DFT results

* orthorhombic TiSi2O6 (C222, #21): DFT (r2SCAN) formation energy -3.1 eV/atom
* CoO2, sheet, +1.6% uniaxial strain in its plane, at right angles to a shortest lattice vector: DFT (LDA) density of states within about 0.2 eV of the Fermi energy 0.805 states/eV per atom
* Ca5ZnO6 (Amm2): DFT-PBEsol calculated smallest valence-to-conduction band gap at the same k-point 2.383 eV
* rhombohedral ScZnAlO4 (R3m, #160), -2.4% biaxial strain in the (0001) plane: rigid-ion Morse (force field) V/N 10 Å³ per atom
* WVO3F2 (Cmcm): PBE+U formation energy -2.5 eV/atom
* tetragonal V2O5 (I4/mmm, #139), at 16 GPa: DFT-PBEsol ΔV/V -10.44 %
* monoclinic V5P4Br4 (Cm, #8), +2% biaxial strain in the (001) plane, other dimensions held: DFT-PBE density of states within about 0.4 eV of the Fermi energy 0.606 states/eV per atom, strain energy 4.218 meV/atom, ⟨σ∥⟩ (tension positive) 1.793 GPa
* Pb2GeSi5 (Cm): PET-MAD-S 1.6 (machine-learned potential) formation energy 0.3 eV/atom
* wurtzite GaN (P6_3mc, #186), -0.75% biaxial strain in the (0001) plane: r²SCAN+D3(BJ)-ATM static εr 10; vs experimental value: unstrained GaN (2H, P63mc): static permittivity 9.9 (300 K)
* fcc Cu: MEAM (force field) V/N 12 Å³ per atom; vs experimental value: volume 11.81 Å³/atom (diffraction)
* cubic Pb3SnO (Pm-3m, #221): DFT (r2SCAN) calculated bandgap energy 0.0 eV
* orthorhombic Ge7C (Amm2, #38): DFT (r2SCAN) density of states within about 0.2 eV of the Fermi energy 0.097 states/eV per atom
* monoclinic TaVO5 (P2_1/m, #11): PET-OMat-S (machine-learned potential) V/N 13 Å³ per atom; vs experimental value: TaVO5 (Pnma): volume 16.19 Å³/atom (diffraction)
* rhombohedral Si2GeSn (R3m, #160), -1% uniaxial strain along [0001]: DFT-PBEsol V/N 24 Å³ per atom
* orthorhombic AuNiCd2Pb2 (F222, #22): AM05 bulk modulus B0 77 GPa
* L12 PtNi3 (Pm-3m): DFT-PBEsol net magnetization 0.6 μB/atom; vs experimental value: saturation moment per atom 0.415 μB (Cu3Au type, 0 K, ordered state)
* tetrataenite (NiFe), at 5 GPa: SevenNet-l3i5 (machine-learned potential) V/N 11 Å³ per atom; vs experimental value: NiFe (P4/mmm) at ambient pressure: volume 11.49 Å³/atom (diffraction)
* NaMoS3 (Pm-3m), at 6 GPa: DFT (LDA) calculated bandgap energy 0.0 eV
* Ni (I4/mmm): MEAM (force field) V/N 11 Å³ per atom; vs experimental value: Ni (Fm-3m): volume 10.94 Å³/atom (diffraction)
* orthorhombic V2Si3Ge (Amm2, #38): PET-OMAD-S (machine-learned potential) (remark: without LO-TO splitting) highest optical phonon frequency at Γ 383 cm^-1
* Ag2Te (Cmce): DFT-PBEsol density 8.380 g/cm3, mean nearest-neighbour distance 2.841 Å, a-axis length 4.940 Å, cell length b 7.426 Å, unit-cell edge length c 7.419 Å, minimum nearest-neighbour distance for Ag 2.841 Å; vs experimental value: Ag2Te (hessite, P21/c): density 8.4 g/cm³ (calculated from X-ray cell)
* HfZrTiO6 (Imm2): DFT-PBEsol V/N 10 Å³ per atom
* hexagonal HfN (P6_3/mmc, #194), +3.6% uniaxial strain along [0001]: PW91 calculated bandgap energy 0.0 eV; vs experimental value: unstrained HfN (Fm-3m): band gap 0 eV (a metal, no gap)
* TiMoCoAl (Pmmm), +3% biaxial strain in the (010) plane: DFT-PBE a-axis length 3.301 Å, cell length b 3.982 Å, unit-cell edge length c 4.412 Å, density 6.577 g/cm3, mean nearest-neighbour distance 2.586 Å, minimum distance from Co to its nearest neighbors 2.586 Å